First-principles data

formula	symmetry	case	measured	functional	remark	result
U2Ir2Ga	P4/mbm	-	-	r²SCAN	-	density of states N(E) averaged over approximately E_F ± 0.2 eV 1.137 states/eV per atom; near-E_F spin polarization 42.47 %; highest spin magnetic moment among all atomic sites 1.754 Bohr magnetons
Ti3TaCo4	P4/mmm	-	-	PBEsol	-	density of states N(E) averaged over approximately E_F ± 0.2 eV 1.113 states/eV per atom
L12 FePt3	Pm-3m	at 5 GPa	Fe0.25Pt0.75 (alloy, Fm-3m) at ambient pressure: saturation moment per atom 0.94 μB (4.2 K, magnetization)	MVS	not the ground state	magnetization M 1.26 μ_B/atom
Sr2MgSn3	Cm	-	-	vdW-DF3-opt1	-	average volume per atom 29.3 Å3/atom
ordered Ba0.75Sr0.25O	Amm2	-	-	PBEsol	-	ΔE_f -2.59 eV atom⁻¹
Ga2Al4N3P3	Cm	-	-	PET-OMAD-S (machine-learned potential)	-	θ_D from the mean sound velocity 560.5 K
Cs2WCl4I2	I4/mmm	-	-	PET-MAD-S 1.6 (machine-learned potential)	-	Hill shear modulus 7.11 GPa; Young's modulus (Voigt–Reuss–Hill average) 17.76 GPa; elastic stiffness constant C11 24.56 GPa; elastic stiffness constant C12 6.02 GPa; elastic stiffness constant C13 8.21 GPa; elastic stiffness constant C33 14.41 GPa
NiFe6Ge6	Immm	-	-	SOGGA	-	density of states N(E) averaged over approximately E_F ± 0.4 eV 0.863 states/eV per atom; near-E_F spin polarization -43.83 %; highest spin magnetic moment among all atomic sites 1.737 Bohr magnetons
TiRuCoCu	Pmmm	-	-	PBEsol	-	ΔE_f -0.21 eV atom⁻¹
Sc2Rh4Zn2B	I4/mmm	-	-	PBEsol+DMFT	-	largest local d moment surviving at long times in the paramagnet 0.031 Bohr magnetons; largest instantaneous d-shell magnetic moment 1.159 Bohr magnetons; quasiparticle mass enhancement factor m*/m_b 1.048
carbon dioxide	Pbcn	at 1.5 GPa	-	LDA	-	wavenumber of the lowest-lying optical phonon at the Brillouin zone centre (negative if imaginary) 42.87 cm⁻¹
ordered Si0.125Ge0.875	P-4m2	at 4.5 GPa	-	B3PW91	-	calculated lowest direct bandgap 1.478 eV
Ta8In	I4/mmm	-	-	mBEEF	-	calculated band gap E_g 0.00 eV
ScRe5	C2/m	-	-	HISS	-	average volume per atom 15.0 Å3/atom
RuIr2AgCu4	R-3m	-	-	r²SCAN	-	calculated density 13.39 g/cc; average nearest-neighbour interatomic distance 2.543 angstrom; lattice parameter a 4.203 angstrom; length of lattice vector c 20.60 angstrom; average distance from the Ir site to its 14 nearest neighbors 2.746 angstrom
NdNi2C2	Fddd	-	-	PBE	-	lattice parameter a 5.878 angstrom; b-axis lattice constant 8.973 angstrom; length of lattice vector c 9.148 angstrom
CeNi2In	Fm-3m	-	-	PBEsol	-	wavenumber of the lowest-lying optical phonon at the Brillouin zone centre (negative if imaginary) -61.02 cm⁻¹
Ir3RhPt2	P3m1	-	-	rMS-RPBEl	doubtful: it includes the strain energy of another functional's geometry	ΔE_f 0.08 eV atom⁻¹
CoRu2Sb	Fm-3m	+2% biaxial strain in the (111) plane	-	HSE06	-	density of states N(E) averaged over approximately E_F ± 0.2 eV 0.286 states/eV per atom; near-E_F spin polarization 47.89 %; highest spin magnetic moment among all atomic sites 2.248 Bohr magnetons
Mn3CoRuGe3	P6_322	-	-	MACE-MPA-0 (machine-learned potential)	-	bulk elastic modulus 140 GPa
PuNi5	P6/mmm	+1% biaxial strain in the (0001) plane	unstrained PuNi5 (P6/mmm): volume 13.62 Å³/atom (diffraction)	r²SCAN	doubtful	average volume per atom 13.5 Å3/atom
niobium(II) sulfide	P-6m2	+1% biaxial strain in the (10-10) plane	unstrained NbS (P-6m2): volume 15.55 Å³/atom (diffraction)	PET-MAD-S 1.6 (machine-learned potential)	-	average volume per atom 16.0 Å3/atom
ordered Ba0.5Sr0.25Ca0.25Se0.75S0.25	P1	-	-	r2SCAN+rVV10+SOC	doubtful: it includes the strain energy of another functional's geometry	ΔE_f -2.38 eV atom⁻¹
MgIrLi2	P4/mmm	-	-	LDA	-	ΔE_f -0.06 eV atom⁻¹